Simulation summary

V₂O₅ [P1̄], +3% biaxial strain in the (100) plane; PET-MAD-S 1.6+D3(BJ) (machine-learned potential); average volume per atom 13.0 A^3/atom; vs measured: unstrained V2O5 (Pmmn): volume 12.80 Å³/atom (292 K, diffraction)